At the r2SCAN level, Tl₃BSe₃ [P2₁/m, monoclinic] shows a volume of 29 Å³/atom. Measurements on Tl3BSe3 (P21/m) find a volume of 27.18 Å³/atom (diffraction).